Computed values

| compound | space group | method | formation energy [eV per atom] | observed |
|---|---|---|---|---|
| Be2Ga2Al4O11 | C2/c | PBEsol | -2.65 | - |
| Ba3PtZrSe2S4 | Cc | HSEsol | -1.86 | - |
| LiMnO2 | P21/c | r2SCAN+U | -2.18 | LiMnO2 (Pmmn): formation enthalpy -839.4 kJ/mol, or -2.175 eV/atom (powder, 300 K) |
| lithium rhodium boride (Li<sub>2</sub>Rh<sub>2</sub>B) | P4/mbm, no. 127 | r2SCAN | -0.32 | - |
| mercury indium oxide (HgIn<sub>15</sub>O<sub>24</sub>) | P-1, no. 2 | r2SCAN | -1.72 | - |
| Re3TcC2 | P-3m1 | r2SCAN | -0.09 | - |
| NiAl2O4 | P1 | r2SCAN+U | -2.77 | NiAl2O4 (Fd-3m): formation enthalpy -1921 kJ/mol (298 K, Kubaschewski's thermochemical tables) |
| lanthanum scandium oxide (La<sub>2</sub>Sc<sub>2</sub>O<sub>5</sub>) | Imma, no. 74 | r2SCAN | -3.46 | - |
| titanium oxide (Ti<sub>3</sub>O<sub>4</sub>) | P1, no. 1 | r2SCAN+U | -2.95 | - |
| PbCl2-type BaI<sub>2</sub> | - | HSE06 | -2.02 | formation enthalpy -602 kJ/mol (298 K) |
| NaPd<sub>7</sub>CdTlB<sub>2</sub> | Pmma, no. 51 | r2SCAN | -0.28 | - |
| zinc beryllium sulfide (Zn<sub>20</sub>BeS<sub>20</sub>) | P1, no. 1 | r2SCANh | -0.96 | - |
| ScAu2Zn | Fm-3m | r2SCAN | -0.64 | - |
| LiUO<sub>3</sub>Br | Imma, no. 74 | r2SCAN+D4 | -2.73 | - |
| Cs<sub>2</sub>Pt<sub>3</sub> intermetallic | R-3m, no. 166 | r2SCAN | -0.09 | - |
| magnesium manganese oxide (MgMnO<sub>3</sub>) | C2/m, no. 12 | HSE06 | -2.08 | - |
| hafnium cadmium nitride (Hf<sub>2</sub>Cd<sub>2</sub>N) | P-3m1, no. 164 | r2SCAN | -0.84 | - |
| Lu<sub>2</sub>SeS<sub>2</sub> | R-3m, no. 166 | rev-vdW-DF2 | -1.94 | - |
| Ti18Al5Sn7N9 | P1 | r2SCAN | -1.12 | - |
| La<sub>6</sub>Y<sub>13</sub>Pt<sub>45</sub> intermetallic | R3m, no. 160 | r2SCAN | -1.00 | - |
| manganese iodide (MnI<sub>2</sub>) | P-3m1, no. 164 | r2SCAN+rVV10 | -0.81 | formation enthalpy -59.3 kcal/mol (298 K) |
| Pt3Ge2 | Pnma | LDA | -0.46 | - |
| CdI2-type GeI<sub>2</sub> | P-3m1, no. 164 | HSE06 | -0.33 | formation enthalpy -88.002 kJ/mol (298 K) |
| lithium aluminum oxide (Li<sub>5</sub>AlO<sub>4</sub>) | Pmmn, no. 59 | r2SCAN | -2.39 | - |
| sodium titanium aluminum boride (NaTiAl<sub>2</sub>B<sub>4</sub>) | P6<sub>3</sub>/mmc, no. 194 | r2SCAN | -0.30 | - |
| CaRe<sub>9</sub>Ru<sub>50</sub> intermetallic | Pm, no. 6 | r2SCAN | 0.00 | - |
| YHf2N3 | P-3m1 | r2SCAN | -1.94 | - |
| palladium antimonide (Pd<sub>5</sub>Sb) | Cmmm, no. 65 | r2SCAN | -0.29 | - |
| Mo<sub>16</sub>Co<sub>16</sub>Ga<sub>15</sub> intermetallic | I-43m, no. 217 | r2SCAN | 0.01 | - |
| K3Yb(OH)6 | C2/c | r2SCAN | -1.67 | - |
| gold scandium sulfide (AuScS<sub>2</sub>) | R-3m, no. 166 | r2SCAN | -1.40 | - |
| potassium sodium indium sulfide (KNaIn<sub>2</sub>S<sub>4</sub>) | R-3m, no. 166 | r2SCAN | -1.12 | - |